- Ti-Ta-Pt-Cu compound Ti₃Ta₂Pt₄Cu (P4mm): MACE-MPA-0 (machine-learned potential) Voigt–Reuss–Hill shear modulus 74.61 GPa, Young's modulus (Voigt–Reuss–Hill average) 198.6 GPa, single-crystal elastic constant C11 289.8 GPa, single-crystal elastic constant C12 141.9 GPa, single-crystal elastic constant C13 149.8 GPa, single-crystal elastic constant C33 299.8 GPa
- Li2CuAs (Fm-3m): PBE+D4 average volume per atom 13.1 Å3/atom
- C3Si (P-4m2): GGA-PBEsol low-frequency dielectric constant 8.8
- hafnium dioxide (HfO₂) (P4₂/nmc), shear strain of +1.5% between the [001] and [100] directions: PET-OMat-S (machine-learned potential) (remark: without LO-TO splitting) top zone-centre optical mode 659 cm⁻¹ [experiment: unstrained HfO2 (P21/c): highest zone-centre phonon = 773 cm⁻¹ (Raman scattering)]
- titanium chromium nitride (TiCrN) (Cmmm): PET-OMat-S (machine-learned potential) (remark: without LO-TO splitting) top zone-centre optical mode 656 cm⁻¹
- strontium hafnium lead oxide (Sr₃HfPb₂O₉) (Cmmm): SevenNet-0 (machine-learned potential) frequency of the lowest Γ-point optical mode (negative values denote imaginary frequencies) -157.8 cm⁻¹
- InBN₂ (R3m): r²SCAN mh* (harmonic average over directions) 0.366 m_0
- strontium copper gallium phosphide (SrCuGaP₂) (I-4m2): TPSS average volume per atom 19.2 Å3/atom
- YbGeP₂ (P3m1), pressure: 1 GPa: GGA-PBEsol average volume per atom 22.8 Å3/atom
- K2VBiO6 (P4/mmm), at 4 GPa: GGA-PBEsol (remark: doubtful) density of states within about 0.2 eV of the Fermi energy 0.200 states/eV per atom
- Pb₄SeSTe₂ (P4/mmm): r²SCAN CBM effective mass 0.18 m_0
- Pt (Fm-3m), at 4.5 GPa: MACE-MPA-0 (machine-learned potential) average volume per atom 15.4 Å3/atom [experiment: Pt (Fm-3m) at ambient pressure: volume = 15.08 Å³/atom (diffraction)]
- In4Al2P5Sb (Pm), -3% uniaxial strain along [001]: PET-OMAD-S (machine-learned potential) energy difference ΔE with respect to the unstrained lattice 6.988 meV atom⁻¹, uniaxial stress (+ tensile, − compressive) -2.962 GPa
- Lu4Ti3O12 (R-3): GGA-PBEsol computed bandgap energy 2.69 eV
- Ga₂AlPAs₂ (Pm), -1% (001) biaxial strain: HSE06@PBE computed minimum direct band gap 1.969 eV
- tantalum(V) oxide (Ta₂O₅) (Pbam): GGA-PBEsol frequency of the lowest Γ-point optical mode (negative values denote imaginary frequencies) 51.56 cm⁻¹, average ε∞ 3.998, static refractive index n(0) averaged over directions 2.000 [experiment: Ta2O5 (phase not stated): electronic permittivity = 4.84 (refractive index squared), refractive index = 2.28 (at 400 nm)]
- strontium titanium lead oxide (Sr₂TiPbO₆) (P4/mmm): GGA-PBE single-crystal elastic constant C33 251.2 GPa, single-crystal elastic constant C44 69.71 GPa
- TiSiC₂ (P3m1), -1% (0001) biaxial strain: r²SCAN average volume per atom 11.5 Å3/atom
- hafnium molybdenum nitride (HfMoN₂) (C2/m): r2SCAN+rVV10 density of states within about 0.2 eV of the Fermi energy 0.206 states/eV per atom
- gallium aluminum nitride (GaAlN₂) (Pm): HSE06@PBE computed bandgap energy 4.09 eV
- manganese iron titanium oxide (MnFeTi₂O₆) (R3): GGA-PBEsol density of states within about 0.2 eV of the Fermi energy 0.407 states/eV per atom, spin polarization P close to the Fermi level 94.50 %, maximum atom-resolved spin moment 3.538 μ_B
- B3 zinc(II) oxide: LDA average volume per atom 11.5 Å3/atom [experiment: ZnO (P63mc): volume = 11.80 Å³/atom (diffraction)]
- Mn-Pt compound Mn₃Pt (P6₃/mmc), +4.5% strain along [1-100], no Poisson relaxation: GGA-PBE DOS at the Fermi level 0.517 states/eV per atom
- Y-Zr-Ta-V compound YZrTaV (Pmm2): GGA-PBEsol density 8.496 g/cm^3, average nearest-neighbor distance 2.864 Å, a-axis lattice constant 3.447 Å, b lattice parameter 4.547 Å, c lattice constant 5.138 Å, ⟨dNN⟩ (Y site, 14-fold coordination) 3.204 Å